In experiments on Br2Cd (R-3m), the band gap is 4.5 eV.
Q: What does HSE give for Br₂Cd (P3̄m1)?
A: The calculated least direct gap is 4.21 eV.

Task: estimate the r2SCAN+rVV10 result for SrZrN2 (R-3m).
Answer: calculated least direct gap 1.08 eV

Task: estimate the HSE result for ClGaO (P4/nmm).
Answer: calculated least direct gap 4.14 eV

Task: estimate the HSE result for GeK₄Se₄ (P4̄3n).
Answer: calculated least direct gap 3.23 eV

Task: estimate the HSE result for Al₄Hf₃S₁₂ (C2/m).
Answer: calculated least direct gap 2.26 eV

In the lab, ZnGa2GeN4 (alloy, P63mc) shows a band gap of 3.02 eV.
Q: What does HSE give for ZnGa2GeN4 (I-4)?
A: The calculated least direct gap is 2.87 eV, the density is 6.10 g/cm³ and the energy above competing phases is 22 meV/atom.

Q: What does HSE give for LiTiON (P-3m1)?
A: The calculated least direct gap is 2.65 eV.

Q: What does HSE give for Ca(NH2)2 (I41/amd)?
A: The calculated least direct gap is 4.38 eV.